Task: estimate the PBEsol result for a (11-20)-oriented surface of Li2NbBiO6 [R-3] (5.2 Å slab).
Answer: nearest-neighbor distance averaged over all atoms 1.940 Å, z_max − z_min of the slab's atomic positions 4.721 Å and minimum nearest-neighbour distance 1.762 Å

Q: What does PBE give for Zr3Ge3N8 [C2]?
A: The avg. distance from Ge to its 4 NNs is 1.902 Å.

Task: estimate the PBE+D3(BJ) result for an I-for-Te substitution (I_Te) (site 2 of 3) in Mo4S3Se2Te3 [P3m1] (1 of 9 replaced).
Answer: lattice constant a 3.304 Å, c-axis lattice parameter 25.59 Å and per-atom volume change ΔV/V_0 0.048 %

Q: What does PBE give for a neutral Cu vacancy in Li4AgCuBi2 [R3m] (32-atom cell)?
A: The average nearest-neighbor outward relaxation at the defect site is -0.079 Å and the maximum host-atom displacement Δr_max is 0.354 Å.

Task: estimate the PET-OMAD-S (machine-learned potential) result for Cd3HgZnTe5 [P1].
Answer: mean atomic volume 33.0 Å³ per atom

Task: estimate the PBE+D3(BJ) result for Sn [P63/mmc] (remark: doubtful).
Answer: mean density of states in a window of roughly ±0.2 eV centred on E_F 0.047 states/eV per atom

Task: estimate the MACE-MPA-0 (machine-learned potential) result for the (10-10) surface of Nb2AlC MAX phase [P63/mmc] (5.4 Å film).
Answer: surface energy σ 2.51 J/m^2

Task: estimate the r2SCAN result for a neutral Si-on-Ru antisite defect (Si_Ru) in B20 RuSi (32 atoms per supercell).
Answer: highest spin moment of any atom 0.001 μB

Task: estimate the LAK result for SrAlSi [P-6m2].
Answer: mean density of states in a window of roughly ±0.4 eV centred on E_F 0.349 states/eV per atom

Q: What does PBEsol give for a S-for-Cl substitution (S_Cl) in Rb2ClI [P4/mmm] (1 of 8 replaced)?
A: The energy of substitution is 3.15 eV.

Task: estimate the PET-OMAD-S+D3(BJ) (machine-learned potential) result for GaSc2AlB2N6 [Cm] (remark: doubtful: the cell and its end members may not have kept one structure).
Answer: ΔH_mix relative to GaAl3B2N6 (Cm) and GaSc3B2N6 (Cm) 14.40 meV/atom

Task: estimate the LDA result for the (10-10) surface of Sc2InAl3N6 [P31m] (14.8 Å film).
Answer: theoretical electronic band gap 2.09 eV

Task: estimate the PBEsol result for a neutral In vacancy in InBP2 [R3m] (28-atom cell).
Answer: average nearest-neighbor outward relaxation at the defect site -0.413 Å and maximum host-atom displacement Δr_max 0.607 Å

Q: What does PBE give for Nb?
A: The mean atomic volume is 18.1 Å³ per atom.
Measurements on Nb (Im-3m) find a volume of 18.56 Å³/atom (diffraction).

Q: What does PET-OMat-S (machine-learned potential) give for IrNiGe2 [P21/m]?
A: The ΔH_f is -0.32 eV per atom.

Task: estimate the optB86b-vdW result for a (100)-oriented surface of ZrNiSi2 [Pmn21] (3.8 Å slab) (remark: doubtful).
Answer: mean density of states in a window of roughly ±0.2 eV centred on E_F 0.423 states/eV per atom

Q: What does PBE give for a (10-10)-oriented surface of CdI2-type NiTe2 (6.6 Å slab)?
A: The mean density of states in a window of roughly ±0.2 eV centred on E_F is 0.384 states/eV per atom.

Q: What does PET-OMat-S (machine-learned potential) give for AgBiS [Pnma]?
A: The bulk elastic modulus is 33 GPa.

Task: estimate the LDA result for an I-for-Se substitution (I_Se) (next to 3 W) in TaWS2Se2 [P3m1] (1 of 8 replaced) (remark: doubtful: the average over energy may be far from the value at the Fermi level itself, and can even change the other way).
Answer: mean density of states in a window of roughly ±0.4 eV centred on E_F 0.344 states/eV per atom

Task: estimate the PBEsol result for a neutral Y vacancy in xenotime YPO4 [I41/amd] (36-atom cell).
Answer: net spin magnetization integrated over the cell 3 μB and highest spin moment of any atom 0.265 μB

Task: estimate the HSE06 result for Al2PAs [R3m].
Answer: theoretical widest gap in the density of states around E_F 2.058 eV and theoretical E_LUMO − E_HOMO 2.058 eV

Task: estimate the HSE06 result for ScAlTaVO8 [I-4].
Answer: theoretical electronic band gap 3.72 eV

Task: estimate the PBE result for the (110) surface of B2 NiAl [Pm-3m] (8.2 Å film).
Answer: surface energy σ 1.56 J/m^2

Task: estimate the SevenNet-l3i5+D3(BJ) (machine-learned potential) result for In2PAs [R3m].
Answer: mean atomic volume 27.1 Å³ per atom